formula  symmetry  case  expt.  theory  remark  result
Pd2SrP2  I4/mmm, #139  -  -  DFT (PBEsol)  -  density of states within about 0.2 eV of the Fermi level 0.371 states/eV per atom
fcc metallic silver  -  substitutional Co atom, 1 out of 27  -  vdW-DF-cx  doubtful  density of states within about 0.4 eV of the Fermi level 0.405 states/eV per atom
rocksalt carborundum  -  -  SiC (phase not stated): bulk modulus 211 GPa  MACE-MPA-0 (machine-learned potential)  -  bulk modulus 201 GPa
tetragonal strontium titanium trioxide  I4/mcm, #140  O-site N (6-fold site), with 16.7% nitrogen  undoped SrTiO3 (perovskite, I4/mcm): band gap 3.26 eV (single crystal, 3 K, optical absorption)  HSE03  -  calculated widest gap near the Fermi level 1.010 eV; calculated gap between filled and empty levels 0.000 eV; net spin moment of the cell 1 μB; largest spin moment on one atom 0.577 μB
Au3Ga2Ba  P-3m1, #164  -  -  DFT (PBEsol)  -  formation energy -0.49 eV per atom
PbFCl-type CaFCl  -  Ca-site Rb, 1 out of 8  -  r2SCAN meta-GGA  -  net spin moment of the cell 0.999 μB; largest spin moment on one atom 0.213 μB
MnHf2Ta3Sb2  Pm, #6  -  -  SevenNet-l3i5 (machine-learned potential)  -  shear modulus (Hill average) 45.59 GPa; Young's modulus (Hill average) 124.5 GPa; highest zone-centre vibration of the computed cell 189.7 cm⁻¹; energy of mixing from Ta3Mn3Sb2 and Ta3Hf3Sb2 in the Pmm2 structure -16.62 meV/atom
hafnium trisulphide  P21/m, #11  sheet, layer count 1  -  r2SCAN+D3(BJ)  -  mean distance to the nearest neighbour 2.322 Å; height between the outermost atoms 5.853 Å; lattice constant a 3.584 Å; lattice constant b 5.099 Å
Cr3S4  C2/m  (001) surface, 5.2 Å film  -  DFT (PBE)  not the ground state  work function 5.40 eV
cubic strontium difluoride  -  Sr-site Ba, 1 out of 8  -  mBJ  -  calculated widest gap near the Fermi level 10.35 eV; calculated gap between filled and empty levels 10.35 eV
TiGeSi  F222, #22  (110) facet, film 8.4 angstroms in thickness  -  r2SCAN meta-GGA  -  work function 4.00 eV
WGeSi  I4mm  -  -  DFT (PBEsol)  without LO-TO splitting  highest zone-center phonon frequency 372 cm⁻¹
In9Co2K  P6/mmm, #191  neutral In vacancy defect (10-fold site), 24-atom host supercell  -  r2SCAN meta-GGA  -  density of states within about 0.4 eV of the Fermi level 0.457 states/eV per atom
V3TiO8  P2/m, #10  -  -  DFT (PBEsol)  -  net magnetic moment 0.25 μB per atom
SbAsTa2O8  P1  -  -  DFT (PBEsol)  -  mean electronic relative permittivity 5.755; long-wavelength refractive index (mean over directions) 2.399
Li2Si  R-3m, #166  Li-site Cd (11-fold site), 1 out of 16  -  PBE+D3  -  substitution energy 0.21 eV